Simulation summary

- Ag1 Zr2 (space group I4/mmm, #139), +1% uniaxial strain along [100]: MACE-MPA-0 (machine-learned potential) volume 21.5 Å³/atom; vs lab value: unstrained Ag1 Zr2 (I4/mmm): volume 21.08 Å³/atom (diffraction)
- Sc3InN4 (space group P21/m), +1.5% uniaxial strain along [100]: PBE0 calculated Eg (direct) 2.683 eV
- In1 N3 Sc1 Y1 (space group P3m1, #156), +3% shear strain between [11-20] and [1-100]: vdW-DF2 (remark: doubtful) hole effective mass (harmonic mean over directions) 0.497 m_e
- Ge1 Mg2 N4 Si1 (space group Pc, #7): DFT-PBEsol hole effective mass (harmonic mean over directions) 1.661 m_e
- HfZr4O10 (space group R-3m), at 5 GPa: DFT-r2SCAN volume 10.7 Å³/atom
- Hf1 O6 Pb2 Ti1 (space group I4/m, #87), +0.8% biaxial strain in the (001) plane: DFT-PBEsol E_strain 1.339 meV atom⁻¹, average in-plane stress (tensile positive) 2.369 GPa
- C4 Si1 Sn3 (space group P4̄3m, #215): optB86b-vdW volume 14.7 Å³/atom
- S1 Se1 Zr1 (space group P3m1, #156): PBE+D3(BJ) calculated Eg 0.41 eV; vs lab value: S1 Se1 Zr1 (alloy, P-3m1): band gap 1.32 eV (optical absorption)
- potassium diiodoargentate(I) (space group P3̄m1, #164): PET-MAD-S 1.6 (machine-learned potential) bulk modulus B 22 GPa
- Al2 Bi1 Ni4 Sb1 (space group Pm, #6): LDA (VWN) density of states N(E) averaged over approximately EF ± 0.2 eV 0.403 states/eV per atom
- PbCaNb2O6 (space group P4/mmm): DFT-PBEsol ΔEf -2.44 eV/atom
- As1 Ga1 In2 N2 (space group P3m1, #156), +2% uniaxial strain along [0001]: PBE+D3 volume 18.4 Å³/atom
- Al1 C1 Nb1 Ti1 (space group P6₃mc, #186): DFT-PBEsol volume 13.9 Å³/atom
- In2 N1 P1 (space group Pmc2₁, #26): DFT-r2SCAN GH 40.52 GPa, modulus of elasticity (Hill average) 106.3 GPa, Poisson's ratio from the Hill-averaged bulk and shear moduli 0.312, Vickers hardness (empirical model) 6.118 GPa, isotropic aggregate VP 5.128 km s⁻¹, speed of sound (shear waves, polycrystal) 2.679 km s⁻¹
- Mg1 Re1 S6 Sr2 (space group I4/m, #87): DFT-PBEsol density of states N(E) averaged over approximately EF ± 0.2 eV 0.507 states/eV per atom, spin polarization near the Fermi level 8.94 %, max. atomic spin moment ms 0.113 Bohr magnetons, relative energy vs. the Fm3̄m polymorph -82.46 meV atom⁻¹
- cuprite-type disilver oxide, at 2 GPa: DFT-r2SCAN (remark: without LO-TO splitting) ω_max(Γ) 572 cm^-1; vs lab value: Ag2O (Pn-3m) at ambient pressure: highest zone-centre phonon 540 cm⁻¹ (powder, 300 K, far-infrared absorption)
- S1 Se3 Te2 Zn6 (space group P3m1, #156): DFT-PBE a 4.129 Å, lattice parameter c 20.21 Å, ρ 5.101 g/cm³, average nearest-neighbor distance ⟨dNN⟩ 2.481 Å, distance from tellurium to the closest atom in its first coordination shell 2.600 Å, distance from Te to its farthest first-shell neighbor 2.666 Å
- fcc lanthanum(III) hydride, -1% uniaxial strain along [110]: DFT-PBE E_strain 0.137 meV atom⁻¹, uniaxial normal stress (compression negative) -0.402 GPa
- Mo1 O6 W1 (space group Pmm2, #25), -1.2% biaxial strain in the (001) plane: DFT-PBE distance from W to its farthest first-shell neighbor 1.899 Å, strain perpendicular to the (001) plane 1.694 %
- wurtzite SiGe (space group P6₃mc, #186), -2.4% biaxial strain in the (11-20) plane: PET-OMAD-S (machine-learned potential) (remark: without LO-TO splitting) ω_max(Γ) 411 cm^-1; vs lab value: Si0.5Ge0.5 (diamond-type random alloy, Fd-3m): highest zone-centre phonon 490 cm⁻¹ (film, 300 K, Raman scattering)
- Hf1 Si4 V2 Zr1 (space group Pmmm, #47), on the lattice of HfZrTi2Si4: DFT-PBEsol density of states N(E) averaged over approximately EF ± 0.2 eV 0.678 states/eV per atom
- Mn3Co2Al3 (space group P-6m2): SevenNet-0 (machine-learned potential) frequency of the lowest Γ-point optical mode (negative values denote imaginary frequencies) -84.61 cm^-1
- Al1 Cu3 (space group P3̄m1, #164): DFT-PBE ρ 7.035 g/cm³, average nearest-neighbor distance ⟨dNN⟩ 2.574 Å, a 2.679 Å, lattice parameter c 8.263 Å, average nearest-neighbor distance at the 12-coordinate Cu site 2.628 Å
- Al6 Co1 Ni2 (space group I4/mmm, #139): DFT-PBE (remark: doubtful: it includes the strain energy of another functional's geometry) ΔEf -0.37 eV/atom
- Y3InGa3AlN8 (space group Pm), +3% uniaxial strain along [001]: HSE06@PBE calculated Eg 2.19 eV
- As1 In2 P1 (space group P4̄m2, #115), +1.2% biaxial strain in the (001) plane: PET-MAD-S 1.6+D3(BJ) (machine-learned potential) E_strain 1.717 meV atom⁻¹, average in-plane stress (tensile positive) 0.853 GPa
- zinc telluride (space group F4̄3m, #216): MACE-MPA-0 (machine-learned potential) GH 20.50 GPa, modulus of elasticity (Hill average) 53.57 GPa, elastic constant C11 62.66 GPa, elastic constant C12 37.95 GPa, elastic constant C44 28.78 GPa; vs lab value: shear modulus 23.5 GPa, Young's modulus 61 GPa (literature aggregate value), C11 71.3 GPa (cubic), C12 40.7 GPa (cubic), C44 31.15 GPa (cubic, single crystal, 298 K)
- C4 Nb1 Ta2 W1 (space group P6̄m2, #187), -2% biaxial strain in the (0001) plane: DFT-PBEsol density of states N(E) averaged over approximately EF ± 0.2 eV 0.623 states/eV per atom, E_strain 20.45 meV atom⁻¹, average in-plane stress (tensile positive) -15.10 GPa
- Ba2BiNbO6 (space group P4/mmm): DFT-r2SCAN calculated Eg 0.00 eV; vs lab value: Ba2BiNbO6 (double perovskite, R-3): band gap 2.8 eV (film, 300 K, UV-vis-NIR absorption)
- Mn1 O3 Ru1 (space group R3c, #161), -2% biaxial strain in the (0001) plane: CHGNet 0.3.0 (machine-learned potential) E_strain 2.921 meV atom⁻¹, average in-plane stress (tensile positive) -2.142 GPa
- Pb2ZrNbO6 (space group P4/mmm): LAK (remark: doubtful: it includes the strain energy of another functional's geometry) ΔEf -2.50 eV/atom
- WTiS3Se (space group P3m1): r2SCAN+D3(BJ) volume 19.1 Å³/atom